Simulation summary

Q: What does r²SCAN give for hexagonal ZnMo$_2$N in P$\bar{6}$m2?
A: The volume is 13 Å³ per atom.

Q: What does r²SCAN give for Ba2CdWO6 in I4/m?
A: The volume is 15 Å³ per atom.

Q: What does r²SCAN give for orthorhombic Co$_2$Na$_2$O$_5$ in Ccc2?
A: The volume is 16 Å³ per atom.

Task: estimate the GGA-PBE result for monoclinic MoVFeO$_7$ in Pm.
Answer: volume 33 Å³ per atom
Experimentally, MoVFeO7 (P-1) has a volume of 14.30 Å³/atom (153 K, diffraction).

Task: estimate the r²SCAN result for orthorhombic CuBa$_2$O$_3$ in Immm.
Answer: volume 17 Å³ per atom

Task: estimate the r²SCAN result for orthorhombic rhodium(III) oxide hydroxide (RhO$_2$H) in P2$_1$2$_1$2$_1$.
Answer: volume 8 Å³ per atom

Task: estimate the r²SCAN result for tetragonal lithium ytterbium oxide (LiYbO$_2$) in I4$_1$/amd.
Answer: volume 12 Å³ per atom

Q: What does r²SCAN give for trigonal PdCoLiF$_6$ in P$\bar{3}$1c?
A: The volume is 11 Å³ per atom.

Task: estimate the r²SCAN result for monoclinic YbPb$_2$Cl$_6$ in C2/m.
Answer: volume 29 Å³ per atom

Task: estimate the r²SCAN result for BiCu3Co4O12 in Im-3.
Answer: volume 9 Å³ per atom

Task: estimate the r²SCAN+rVV10 result for LiAg3S2 in Ibam.
Answer: volume 21 Å³ per atom

Q: What does HSEsol give for KNa2Be3Sb3 in P-6m2?
A: The volume is 24 Å³ per atom.

Q: What does r²SCAN give for trigonal CoLiGe in P$\bar{3}$m1?
A: The volume is 12 Å³ per atom.

Q: What does r²SCAN+D4 give for triclinic Se$_6$Br$_3$Cl in P1?
A: The volume is 29 Å³ per atom.

Q: What does GGA-PBE give for monoclinic VBaKS$_4$ in P2$_1$/m?
A: The volume is 30 Å³ per atom.

Q: What does GGA-PBE give for tetragonal MgLa$_2$Si$_2$ in P4/mbm?
A: The volume is 25 Å³ per atom.

Q: What does r²SCAN give for cubic IrSrP in P2$_1$3?
A: The volume is 21 Å³ per atom.

Q: What does r²SCAN give for monoclinic KSi$_2$BS$_6$ in C2?
A: The volume is 24 Å³ per atom.

Q: What does r²SCAN give for tetragonal Cu$_3$Sr$_2$As$_4$ in P$\bar{4}$m2?
A: The volume is 20 Å³ per atom.

Task: estimate the GGA-PBE result for tetragonal Ra$_2$CsBr$_5$ in I4/mcm.
Answer: volume 42 Å³ per atom

Task: estimate the r²SCAN+D4 result for orthorhombic ZnGeTe$_2$ in Pnma.
Answer: volume 29 Å³ per atom

Q: What does r²SCANh give for cubic lithium orthotitanate (Li$_4$TiO$_4$) in P$\bar{4}$3m?
A: The volume is 9 Å³ per atom.

Task: estimate the GGA-PBE result for orthorhombic MoV$_4$BC$_4$ in Cmcm (no spin).
Answer: volume 9 Å³ per atom

Q: What does r²SCAN+rVV10 give for orthorhombic VCrTe$_2$I in Pnma?
A: The volume is 26 Å³ per atom.

Task: estimate the GGA-PBE result for Zr3Pt in Pm-3n.
Answer: volume 20 Å³ per atom

Task: estimate the r²SCAN result for AsRbS2 in #166.
Answer: volume 24 Å³ per atom

Task: estimate the r²SCAN result for MoMnCo21B6 in F-43m.
Answer: volume 10 Å³ per atom

Task: estimate the r²SCAN result for LiCu(CN)2 in R-3m.
Answer: volume 13 Å³ per atom

Q: What does r²SCAN+rVV10 give for hexagonal AcLaCl$_6$ in P$\bar{6}$?
A: The volume is 27 Å³ per atom.

Q: What does GGA-PBE give for YCoBH in P4/nmm?
A: The volume is 12 Å³ per atom.

Q: What does r²SCAN give for tetragonal CuLi$_5$S$_3$ in I$\bar{4}$m2?
A: The volume is 15 Å³ per atom.

Q: What does r²SCANh give for triclinic Ta$_3$Hf$_4$In$_3$O$_{20}$ in P$\bar{1}$?
A: The volume is 12 Å³ per atom.